First-principles data

At the HSE06 level, SnTaS3Se (P3m1, trigonal) (remark: doubtful: it includes the strain energy of another functional's geometry) shows a ΔH_f of -0.7 eV/atom.

According to r2SCAN, AlB4N3P2 (R3m, rhombohedral) (-2% biaxial strain in the (0001) plane) has a unit cell dimension a of 2.902 Å, a length of lattice vector c of 36.27 Å, a ρ of 3.281 g/cm3, an avg. NN distance r_NN of 1.704 Å, a shortest B–X distance (X in the first shell) of 1.542 Å and a longest center-to-vertex distance in the B coordination polyhedron of 1.958 Å.

At the HSE06 level, ZnV2O6 (Amm2, orthorhombic) (+2% biaxial strain in the (001) plane, other dimensions held) shows a calculated energy gap of 3.4 eV. As measured, unstrained ZnV2O6 (C2/m) has a band gap of 2.09 eV (powder, diffuse reflectance).

At the PBEsol level, Ti2MoAu (P4/mmm, tetragonal) shows a resistivity ρ at 300 K of 27 μΩ cm.

At the HSE06 level, Ba4Zn (I4/m) shows a calculated energy gap of 0.0 eV.

According to PBEsol, In7P2As3Sb2 (R3m, rhombohedral) (-2.25% uniaxial strain along [1-100]) has a lowest optical phonon frequency at Γ (imaginary shown as negative) of 21.32 1/cm.

According to B3LYP+SOC, CoSb2-type IrN2 (-1.5% uniaxial strain along [100]) has a lowest optical phonon frequency at Γ (imaginary shown as negative) of 176.9 1/cm.

According to r2SCAN, Na2Li2CaP2 (R-3m) (-0.8% uniaxial strain along [1-100]) has a lowest optical phonon frequency at Γ (imaginary shown as negative) of 133.0 1/cm, a relative permittivity ε_r (electronic contribution, averaged over directions) of 6.514 and a directionally averaged long-wavelength refractive index of 2.552.

At the HSE06 level, rock-salt ScN (Fm-3m) (+3% biaxial strain in the (110) plane, other dimensions held) (remark: without LO-TO splitting) shows a highest-frequency Γ mode without LO–TO splitting of 267 1/cm. In the lab, ScN (Fm-3m) shows a highest zone-centre phonon of 340.7 cm⁻¹ (film, spectroscopic ellipsometry).

According to PBEsol, Sc2MnAgC (P4/mmm, tetragonal) (+0.5% uniaxial strain along [001]) has a N(E) within ~0.4 eV of E_F of 0.721 states/eV per atom, a maximum phonon frequency at Γ (simulation cell) of 734.2 1/cm, a highest spin magnetic moment among all atomic sites of 2.124 Bohr magnetons, a strain energy of 0.213 meV/atom and a uniaxial normal stress (compression negative) of 1.173 GPa.

At the HISS level, Al3N2Sb (I-4m2, tetragonal) shows a lowest optical phonon frequency at Γ (imaginary shown as negative) of -109.8 1/cm.

At the HSE06 level, Ti4LiCu (Cmmm, orthorhombic) shows a N(E) within ~0.4 eV of E_F of 0.461 states/eV per atom.

At the PBEsol level, Cs2RuBr6 (Fm-3m) shows a VRH Poisson's ratio of 0.278, a polycrystalline longitudinal elastic wave velocity v_l of 2.047 km/s, an isotropic aggregate V_S of 1.135 km/s and a Debye temperature from elastic constants of 118.0 K.

At the rev-vdW-DF2 level, HfSnSe2Te2 (C2/m, monoclinic) (+2% biaxial strain in the (100) plane) (remark: without LO-TO splitting) shows a highest-frequency Γ mode without LO–TO splitting of 184 1/cm.

According to EAM (force field), TaNi5 (F-43m) (-2.4% uniaxial strain along [111]) (remark: without LO-TO splitting) has a highest-frequency Γ mode without LO–TO splitting of 472 1/cm.

At the PET-OMAD-S (machine-learned potential) level, ordered Ta0.5Nb0.5As0.5P0.5 (Pc, monoclinic) (remark: without LO-TO splitting) shows a highest-frequency Γ mode without LO–TO splitting of 366 1/cm.

According to LDA, Al3B3As4Sb2 (P3m1, trigonal) (remark: doubtful: it includes the strain energy of another functional's geometry) has a ΔH_f of 0.1 eV/atom.

According to HSE06, Nb5Cr (Cmmm, orthorhombic) has a V/N of 17 A^3/atom.

According to r2SCAN, TiAu3 (P4/mmm, tetragonal) has a N(E) within ~0.2 eV of E_F of 0.703 states/eV per atom and a ⟨v_F⟩ of 4.807 10⁵ m/s.

According to PBEsol, SiO2 (C2, monoclinic) has a V/N of 17 A^3/atom. Measurements on SiO2 (P3221) find a volume of 12.58 Å³/atom (298 K, diffraction).

According to r2SCAN0, In5As4Sb (R3m) (at 2 GPa) has a calculated energy gap of 0.9 eV.

According to PBEsol, KBa2BiO5 (Immm, orthorhombic) (-1% biaxial strain in the (010) plane) has a calculated direct gap E_g,dir of 1.671 eV.

At the LDA level, Hf2PSe2 (R-3m, rhombohedral) shows a V/N of 20 A^3/atom.

At the PBEsol level, Pb2CdSn2S5 (R-3m, rhombohedral) (remark: without LO-TO splitting) shows a highest-frequency Γ mode without LO–TO splitting of 239 1/cm.